{"formula": "Ag3VSe4", "sg": "Imm2", "xc": "BEEF-vdW", "computed bandgap [eV]": 0.00}
{"formula": "MnCdAl2", "sg": "#139", "case": "using the MnGaAl2 cell parameters", "xc": "HSE12s", "computed bandgap [eV]": 0.00}
{"formula": "Mo2SnS2Se4", "sg": "P3m1", "xc": "LDA (VWN)", "computed bandgap [eV]": 0.00}
{"formula": "cubic perovskite barium zirconate", "xc": "GLLB-SC", "electron band mass [mₑ]": 0.58}
{"formula": "Ag4Sn", "sg": "#12", "case": "biaxially strained by +3.6% in the (100) plane", "xc": "HSE06 hybrid DFT", "computed bandgap [eV]": 0.00}
{"formula": "InGa2BSb4", "sg": "#115", "xc": "DFT (PBEsol)", "cell volume per atom [Å³/atom]": 27.0}
{"formula": "Co3Pd5", "sg": "#123", "case": "biaxially strained by +3% in the (001) plane", "xc": "DFT (PBEsol)", "cell volume per atom [Å³/atom]": 13.4}
{"formula": "Pt6GeSi2", "sg": "#63", "xc": "DFT (PBEsol)", "computed bandgap [eV]": 0.00}
{"formula": "CH4N2O", "sg": "P21212", "case": "at 0.5 GPa", "xc": "PET-MAD-S 1.6+D3(BJ) (machine-learned potential)", "cell volume per atom [Å³/atom]": 7.8}
{"formula": "V4AlSn", "sg": "I422", "case": "on the lattice of Ta4AlSn", "xc": "DFT (PBEsol)", "DOS near E_F (about ±0.2 eV) [states/eV per atom]": 1.052, "isotropic shear modulus μ (Hill approximation) [GPa]": 33.66, "aggregate Young's modulus Y (VRH) [GPa]": 84.58, "elastic stiffness coefficient c11 [GPa]": 94.11, "elastic stiffness coefficient c12 [GPa]": 25.30, "elastic stiffness coefficient c13 [GPa]": 30.41}
{"formula": "beryllium oxide", "sg": "#136", "xc": "WC", "electron band mass [mₑ]": 0.57}
{"formula": "CsMg2Cd2As3", "sg": "#115", "xc": "HSE06 hybrid DFT", "elastic stiffness coefficient c33 [GPa]": 39.44, "elastic stiffness coefficient c44 [GPa]": 9.71, "VRH Poisson's ratio": 0.250, "isotropic aggregate V_P [km s⁻¹]": 3.282, "isotropic aggregate V_S [km s⁻¹]": 1.896, "Θ_D (elastic) [K]": 207.2}
{"formula": "NbW2MoSe8", "sg": "#156", "xc": "r²SCAN+rVV10", "B_0 [GPa]": 51}
{"formula": "Pb2CuWO6", "sg": "#225", "xc": "DFT (PBEsol)", "DOS near E_F (about ±0.2 eV) [states/eV per atom]": 0.199, "spin polarization near the Fermi level [%]": -94.41, "highest spin moment of any atom [Bohr magnetons]": 0.641}
{"formula": "MgSbTe2Cl", "sg": "#12", "xc": "r2SCAN meta-GGA", "B_0 [GPa]": 22}
{"formula": "TaPdTe4", "sg": "#8", "xc": "BEEF-vdW", "remark": "doubtful: it includes the strain energy of another functional's geometry", "ΔH_f [eV per atom]": -0.24}
{"formula": "ThSi2-type barium digermanide", "measured": "a = 4.769, c = 14.737 Å (diffraction), density = 5.6 g/cm³ (alpha-ThSi2 type, high-pressure phase, measured density)", "xc": "DFT (PBEsol)", "cell parameter a [Å]": 4.732, "lattice constant c [Å]": 14.64, "density [g/cm³]": 5.724, "mean nearest-neighbour (NN) spacing [Å]": 2.772, "d_min(Ba–any atom) [Å]": 3.392}
{"formula": "InSnO3", "sg": "#162", "xc": "SevenNet-0 (machine-learned potential)", "elastic stiffness coefficient c44 [GPa]": 6.47, "VRH Poisson's ratio": 0.370, "isotropic aggregate V_P [km s⁻¹]": 4.168, "isotropic aggregate V_S [km s⁻¹]": 1.893, "Θ_D (elastic) [K]": 242.2}
{"formula": "PdTiNi2Ge2", "sg": "#187", "xc": "PET-OMat-S (machine-learned potential)", "remark": "without LO-TO splitting", "highest Γ-point phonon frequency [cm⁻¹]": 278}
{"formula": "C14H4S12", "sg": "#2", "case": "biaxially strained by -3% in the (001) plane", "xc": "HSE06+D3(BJ)", "computed bandgap [eV]": 1.92}
{"formula": "NbOs3", "sg": "Pm-3m", "xc": "optB88-vdW", "DOS near E_F (about ±0.2 eV) [states/eV per atom]": 1.077, "average electron speed at the Fermi level [10⁵ m/s]": 4.851, "isotropic shear modulus μ (Hill approximation) [GPa]": 168.1, "aggregate Young's modulus Y (VRH) [GPa]": 431.1, "elastic stiffness coefficient c12 [GPa]": 246.4, "elastic stiffness coefficient c44 [GPa]": 204.0}
{"formula": "Be2HgSe3", "sg": "#9", "xc": "DFT (PBEsol)", "computed direct gap E_g,dir [eV]": 1.613}
{"formula": "MgSc4Al5", "sg": "P4/mmm", "case": "+3% biaxial strain in the (001) plane, other dimensions held", "xc": "HSE06 hybrid DFT", "DOS near E_F (about ±0.2 eV) [states/eV per atom]": 0.447, "strain energy per atom [meV per atom]": 17.16, "mean in-plane stress σ_∥ (positive = tensile) [GPa]": 4.466}
{"formula": "ZnZrPd2", "sg": "#194", "xc": "DFT (PBEsol)", "elastic stiffness coefficient c33 [GPa]": 256.9, "elastic stiffness coefficient c44 [GPa]": 39.09, "VRH Poisson's ratio": 0.363, "isotropic aggregate V_P [km s⁻¹]": 4.905, "isotropic aggregate V_S [km s⁻¹]": 2.276, "Θ_D (elastic) [K]": 299.2}